Benchmark for NdTaO4 (I41/a)

### Volume
| source | value | notes |
|---|---|---|
| DFT (r2SCAN) | 13.51 Å³/atom | calculated |
| expt. | 13.81 Å³/atom | diffraction |